{"formula": "Na4CdAs2", "sg": "R-3m", "xc": "evGW0@r²SCAN", "computed lowest direct bandgap [eV]": 1.565}
{"formula": "C4H12I4N2", "sg": "P-1", "case": "P = 3 GPa", "xc": "DD-r²SCANH", "computed lowest direct bandgap [eV]": 3.341}
{"formula": "BaYAlO4", "sg": "Imma", "case": "same cell size and shape as BaScAlO4", "xc": "PBE0", "computed lowest direct bandgap [eV]": 5.066}
{"formula": "K7Ag5Sb4O16", "sg": "P2", "xc": "r²SCANh", "computed lowest direct bandgap [eV]": 2.518}
{"formula": "C13H6S12", "sg": "P-1", "case": "P = 0.5 GPa", "xc": "HSE06+D3", "computed lowest direct bandgap [eV]": 2.025, "reciprocal of the direction-averaged inverse hole effective mass [m₀]": 1.152}
{"formula": "KTlI2", "sg": "R-3m", "case": "P = 4 GPa", "xc": "DD-RSH-CAM", "computed lowest direct bandgap [eV]": 4.138}
{"formula": "InPS3Se", "sg": "P1", "xc": "PBEsol+D3", "computed lowest direct bandgap [eV]": 2.208}
{"formula": "LiCuS", "sg": "Cmcm", "xc": "GGA-PBEsol", "computed lowest direct bandgap [eV]": 0.957}
{"formula": "BaSrTiS4", "sg": "P21/m", "xc": "GLLB-SC", "computed lowest direct bandgap [eV]": 3.737}
{"formula": "GaAlSTeSe", "sg": "P1", "case": "(100) in-plane biaxial strain of -1.5%", "xc": "HSE", "computed lowest direct bandgap [eV]": 2.861, "50th-percentile optical transition energy [eV]": 6.073}
{"formula": "Sn4Pb2STe5", "sg": "P3m1", "xc": "mBEEF", "computed lowest direct bandgap [eV]": 0.516}
{"formula": "MoWS4", "sg": "P-6m2", "experiment": "MoWS4 (alloy, P63/mmc): smallest direct gap = 1.92 eV (80 K, reflectance)", "xc": "HSE", "computed lowest direct bandgap [eV]": 1.950, "50th-percentile optical transition energy [eV]": 4.718}
{"formula": "BaPtO3", "sg": "Cmcm", "xc": "r²SCAN0", "computed lowest direct bandgap [eV]": 3.420}
{"formula": "Y4C3", "sg": "I-43d", "case": "at 4.5 GPa", "xc": "HSE", "computed lowest direct bandgap [eV]": 0.982}
{"formula": "Ca4Sn3O10", "sg": "I4/mmm", "xc": "GGA-PBEsol", "computed lowest direct bandgap [eV]": 2.515}
{"formula": "Nb2Ru3Sn2", "sg": "R3m", "case": "shear strain of +1.5% between the [1-100] and [11-20] directions", "xc": "HSE", "computed lowest direct bandgap [eV]": 1.376, "elastic strain energy [meV atom⁻¹]": 0.318, "tangential stress [GPa]": 1.589}
{"formula": "delta-K3AlF6", "case": "starting from the Fm-3m structure", "xc": "MS2", "computed lowest direct bandgap [eV]": 6.893}
{"formula": "InGa2TeSe2", "case": "nanosheet, +3% in-plane uniaxial strain perpendicular to the shortest lattice vector", "xc": "r²SCAN", "computed lowest direct bandgap [eV]": 1.435}
{"formula": "BaSi4O9", "sg": "C2", "xc": "HSE", "computed lowest direct bandgap [eV]": 6.228, "G_VRH [GPa]": 66.27, "isotropic Young's modulus in the Voigt–Reuss–Hill (VRH) scheme [GPa]": 174.2, "ν_H": 0.315, "longitudinal wave velocity of the polycrystalline aggregate [km s⁻¹]": 7.715, "polycrystalline shear wave velocity [km s⁻¹]": 4.013}
{"formula": "SiAsS3", "sg": "C2/m", "xc": "HSE", "computed lowest direct bandgap [eV]": 2.438, "50th-percentile optical transition energy [eV]": 4.987}
{"formula": "ordered In0.5Al0.5P0.75Sb0.25", "sg": "Cm", "case": "same cell size and shape as Ga2Al2P3Sb", "xc": "HSE", "computed lowest direct bandgap [eV]": 1.133, "G_VRH [GPa]": 36.07, "isotropic Young's modulus in the Voigt–Reuss–Hill (VRH) scheme [GPa]": 97.03, "ν_H": 0.345, "longitudinal wave velocity of the polycrystalline aggregate [km s⁻¹]": 5.745, "polycrystalline shear wave velocity [km s⁻¹]": 2.794}
{"formula": "ordered Zr0.75Hf0.25O2", "sg": "Pmm2", "case": "shear strain of +3% between the [100] and [010] directions", "xc": "GGA-PBEsol", "computed lowest direct bandgap [eV]": 4.043}
{"formula": "Na6AsPS8", "sg": "Pm", "case": "uniaxial [001] strain of +1%", "xc": "PBE0", "computed lowest direct bandgap [eV]": 4.161}
{"formula": "XeF3", "sg": "P21/c", "xc": "v2-sregTM", "computed lowest direct bandgap [eV]": 3.337}